First-principles data

crystal  symmetry  case  functional  result  experimental value
ilmenite TiFeO3  R-3  -  r²SCAN  atomic volume 10 Å³ per atom  volume = 10.53 Å³/atom (diffraction)
WSeTe  P3̄m1  2D sheet, N = 2 layers  PET-MAD-S 1.6+D3(BJ) (machine-learned potential)  cleaving energy 0.4 J/m2  -